Crystal; Space group; measured; Method; Bulk modulus K [GPa]
In2Se4Sr; Fddd; -; r2SCAN+rVV10; 36
cesium pentatitanate; C2/m; -; r2SCAN+U; 51
niobium trisulfide; P21/m; -; r2SCAN+D4; 35
C2UW; Pnma; -; r2SCAN+rVV10; 266
Sb8S3; R-3m; -; r2SCAN+rVV10; 38
Cu6La2Sr; P6/mmm; -; DFT-r2SCAN; 62
CdN4Zr6; Cmcm; -; DFT-PBEsol; 190
Ba2Cl7Tm; P21/c; -; r2SCAN+rVV10; 38
molybdenum monoboride; I41/amd; bulk modulus 311 GPa (powder, angle-dispersive X-ray diffraction in a diamond anvil cell); DFT-r2SCAN; 326
CdHg2SeTe2; P3m1; -; DFT-r2SCAN; 43
BiNiO3; P-1; -; r2SCAN+U; 126
lithium orthogermanate; Cmcm; -; DFT-r2SCAN; 91
Er2CuAl; Fm-3m; -; r2SCAN+rVV10; 77
O5Ti2V; Cmcm; -; r2SCAN+U; 191
layered α-lithium aluminate; -; -; r2SCAN+rVV10; 159
MoO8P2Ra; P-1; -; r2SCAN+U; 64